Simulation summary

MACE-MPA-0 (machine-learned potential) gives Ag2Ti2HfS6 (space group P-31m, #162) a formation energy of -1.06 eV per atom. r2SCAN predicts that Y2Sc4Sn3O2 (space group I4/mmm) has a density of states within about 0.4 eV of the Fermi level of 0.512 states/eV per atom. LDA predicts that a neutral Br vacancy in RbGeSbBr6 (space group P312) (27-atom cell, from the pure elements) (remark: doubtful: it includes the strain energy of another functional's geometry) has a formation energy of 2.65 eV. PBEsol predicts that Zr substituting for Co in Co2FeSi (space group Fm-3m) (1 in 16) has a density of states within about 0.4 eV of the Fermi level of 1.025 states/eV per atom, a spin polarisation near the Fermi level of -61.09 %, a net spin moment of the cell of 38.53 μB and a largest spin moment on one atom of 2.747 μB. PBEsol gives Pt2AuZn6 (space group C2/m, #12) a formation energy of -0.34 eV per atom. HSE06 gives Ba3Mg2Zn(101) (space group P4/mmm, #123) (11.7 Å thick layer) a calculated band gap of 0.00 eV. PBEsol gives hexagonal beta-CuCNS a lattice constant a of 3.761 Å and a lattice constant c of 10.86 Å. In the lab, CuCNS (P63mc) shows a = 3.85, c = 10.938 Å. r2SCAN gives Ni3PtAg5 (space group Imm2) a density of states within about 0.4 eV of the Fermi level of 0.593 states/eV per atom, a spin polarisation near the Fermi level of -48.45 %, a largest spin moment on one atom of 0.726 μB and an energy of mixing from Ni4Ag5 and Pt4Ag5 in the I4/mmm structure of -29.89 meV/atom. HSE06 predicts that a neutral boron-on-carbon antisite defect (site 1 of 3) in BeB2C2 (space group Pmmn, #59) (40-atom host supercell, chemical potentials taken from the elemental phases) (remark: doubtful: it includes the strain energy of another functional's geometry) has a formation energy of 2.98 eV. MACE-MPA-0 (machine-learned potential) predicts that Hg2Zn4S2TeSe3 (space group Cm, #8) has a transverse speed of sound in a polycrystal of 1.748 km/s and an elastic Debye temperature of 197.9 K. SCAN+rVV10 gives a neutral yttrium vacancy in CaYPd6 (space group P4/mmm, #123) (supercell of 32 atoms) a density of states within about 0.4 eV of the Fermi level of 0.772 states/eV per atom. PBEsol gives Al4N2PSb (space group Cm) (remark: doubtful: the cells may differ in a second way, such as a distortion that only some of them made, so their differences needn't come from the stated change) a density of states within about 0.4 eV of the Fermi level of 0.195 states/eV per atom.